Simulation summary

Crystal & Space group & System & experiment & Method & Remark & Result \\
\hline
Sn3Se4S2 & P-1 & sheet, 1 layer & - & r2SCAN+D3(BJ) & - & energy of formation -0.41 eV/atom \\
alpha-germanium monoselenide & Pnma & neutral germanium vacancy (V_Ge), 32 atoms per supercell & undoped GeSe (Pnma): band gap = 1.13 eV (single crystal, room-temperature absorption) & LDA & - & calculated widest gap near the Fermi level 0.699 eV; calculated gap between filled and empty levels 0.000 eV \\
RuCo4 & C2/m & - & - & PBEsol & - & energy of formation 0.12 eV/atom \\
In5P2As2Sb & I-4m2 & (100) surface plane, film 8.6 angstroms in thickness & - & LDA & - & ionization energy 4.91 eV \\
tantalum(IV) selenide (TaSe2) & P63/mmc & 2D sheet, 3 layers thick & - & optB88-vdW & - & density of states within about 0.2 eV of the Fermi level 0.830 states/eV per atom \\
In3GaSe2S2 & R3m & neutral antisite sulfur on the gallium sublattice (S_Ga), (0001) biaxial strain ε = +2.4% (indexed on the ordered crystal's axes), 32 atoms per cell & - & rev-vdW-DF2 & - & mean outward shift of the defect site's first shell of neighbours 0.166 Å; largest shift of a host atom 0.526 Å \\
NaLaOSe & R3m & neutral sodium vacancy (V_Na), 28 atoms per supercell & - & r2SCAN & doubtful: the moment doesn't fit the electron count, so bands are partly filled on this k-mesh & calculated widest gap near the Fermi level 2.599 eV; calculated gap between filled and empty levels 0.000 eV \\
digallium tritelluride (Ga2Te3) & Cc & (010) surface plane, film 19.3 angstroms in thickness & - & PBEsol+D3 & - & electron affinity 4.36 eV \\
AlBN2 & P-4m2 & - & - & PW91 & - & calculated band gap 3.11 eV \\
CrMoCN & P-6m2 & (11-20) surface plane, film 6.9 angstroms in thickness & - & r2SCAN & doubtful & work function 4.07 eV \\
HfVN2 & P-6m2 & (11-20) surface, 4.4 Å film & - & MACE-MPA-0 (machine-learned potential) & - & surface energy 1.94 J/m2 \\
NbSnS3Se & P3m1 & neutral Nb interstitial, 24-atom cell & - & r2SCAN+rVV10 & - & density of states within about 0.4 eV of the Fermi level 0.515 states/eV per atom \\
BaNCSCl & P21/m & - & - & LDA & - & energy of formation -1.34 eV/atom \\
WMo & Imma & (001) surface, 17.8 Å film & - & PBEsol & - & density of states within about 0.2 eV of the Fermi level 0.632 states/eV per atom \\
MgZn2Te3 & P3m1 & neutral oxygen interstitial (O_i), 24 atoms per supercell & - & mBJ & - & calculated widest gap near the Fermi level 1.971 eV; calculated gap between filled and empty levels 1.971 eV \\
K3Ag6NbP2S12 & I222 & - & - & MACE-MPA-0 (machine-learned potential) & - & shear modulus (Hill average) 10.76 GPa; Young's modulus (Hill average) 29.03 GPa; highest zone-centre vibration of the computed cell 475.0 cm⁻¹; energy of mixing from KAg2PS4 and KAg2NbS4 in the I-42m structure 0.210 meV/atom \\
CuPt-ordered In2AsSb & R3m & (11-20) surface, 6.7 Å film & InAs0.50Sb0.50 (alloy, zinc blende, F-43m): band gap = 0.11 eV (film, 5 K, magneto-infrared transmission) & PBEsol & - & calculated band gap 0.21 eV \\
In4P2AsSb & Cm & (010) surface plane, film 4.3 angstroms in thickness & - & PBE & - & ionization energy 5.02 eV \\
MgCo2 & P63/mmc & - & - & PET-OMat-S (machine-learned potential) & - & energy of formation -0.04 eV/atom \\
CaSc2ZrO6 & P21/c & - & - & PBEsol & - & shortest distance between two atoms 1.990 Å \\
Bi2SeSI2 & Pmc21 & - & - & AM05 & doubtful: it relaxed to a cell whose proportions differ from the given one's by over 8% & energy of formation -0.45 eV/atom \\
Cd2Zn8TeS5Se4 & Pm & - & - & Stillinger-Weber (force field) & - & bulk modulus 76 GPa \\
cobalt monoselenide (CoSe) & P4/nmm & - & CoSe (P63/mmc): formation enthalpy = -14.6 kcal/mol (298 K) & MACE-MPA-0 (machine-learned potential) & doubtful: it includes the strain energy of another functional's geometry & energy of formation -0.23 eV/atom \\
TiSnS3Se & P3m1 & selenium-site phosphorus (P_Se), substituted fraction x = 1/4 & - & LDA & doubtful: it includes the strain energy of another functional's geometry & substitution energy 1.68 eV \\